First-principles data

MACE-MPA-0+D3(BJ) (machine-learned potential) predicts that TiCSi<sub>2</sub>O<sub>8</sub> [No. 143] (remark: without LO-TO splitting) has a top zone-centre optical mode of 1167 cm^-1. GGA-PBEsol gives TaNbCN [Cm] an average DOS within approximately ±0.4 eV of the Fermi level of 0.383 states/eV per atom. GGA-PBE gives GeZr<sub>2</sub>O<sub>6</sub> [No. 21] (remark: doubtful) a cell volume per atom of 22.6 Å³ per atom. Experimentally, ZnTe (F-43m) has a shear modulus of 23.5 GPa, a Young's modulus of 61 GPa (literature aggregate value) and a Poisson's ratio of 0.3 (isotropic average of measured elastic constants). DFT-LDA predicts that rock-salt ZnTe [No. 225] has an average DOS within approximately ±0.2 eV of the Fermi level of 0.488 states/eV per atom, a mean carrier speed at the Fermi energy of 6.917 10⁵ m/s, a polycrystalline shear modulus in the Voigt-Reuss-Hill approximation of 27.16 GPa, an isotropic Young's modulus in the Voigt–Reuss–Hill (VRH) scheme of 72.07 GPa, a ΔE relative to the ZB phase of 255.6 meV/atom and a Poisson's ratio (Voigt–Reuss–Hill average) of 0.327.